Calculated properties

Compound	Space group	System	Method	Remark	Calculated E_g [eV]	measured
Ba2LaO6Ru	P-1, No. 2	+2% uniaxial strain along [100], other dimensions held	DFT-PBEsol	doubtful: the gap is so narrow that the bands may be crossed or inverted	0.13	-
CsKF2	P4/mmm	-	HSE06@PBE	-	7.06	-
stannous oxide (SnO)	-	atomically thin sheet, -1.6% biaxial strain in its plane	DFT-PBEsol	-	2.33	-
sodium bromide (NaBr)	Fm-3m, No. 225	on the lattice of AgBr	DFT-r2SCAN	-	5.30	unstrained NaBr (Fm-3m): band gap 7.1 eV
rock-salt SrO	Fm-3m	-	B3LYP	-	5.31	band gap 6.0 eV
tantalum phosphide (TaP)	Fm-3m, No. 225	-	PBEsol+SOC	-	0.00	TaP (I41md): band gap 0 eV (metallic, no gap)
Ga3Al4P2As5	Cm	-3% biaxial strain in the (010) plane, other dimensions held	DFT-PBE	-	1.11	-
Al2AsGa2P3	Pm, No. 6	+1.2% biaxial strain in the (100) plane	HSE06@PBE	-	2.02	-
Ge2PtZr	Pmc2_1, No. 26	-	DFT-PBEsol	-	0.00	-
ordered InSe0.5S0.5	-	atomically thin sheet, +2% biaxial strain in its plane	LAK	-	1.88	-
ordered GaSe0.5S0.5	P3m1, No. 156	P3m1 order with 33% unlike pairs	PBE0@PBE	-	2.53	-
Mg2OS	P4/mmm, No. 123	+1% biaxial strain in the (001) plane	GW (G0W0 from PBE)	-	4.61	-
BaGaHSn	P3m1, No. 156	on the lattice of SrGaSnH	DFT-HSE06	-	0.98	-
Al2CuS5Sn	P3m1, No. 156	-	r2SCAN+rVV10	-	0.00	-
1T''-niobium ditelluride	-	at 1.5 GPa	DFT (LDA)	-	0.00	NbTe2 (C2/m) at ambient pressure: band gap 0 eV (a metal, no gap)
SrAg4BaO4	C2	on the lattice of SrAg4PbO4	DFT-PBE	-	1.53	-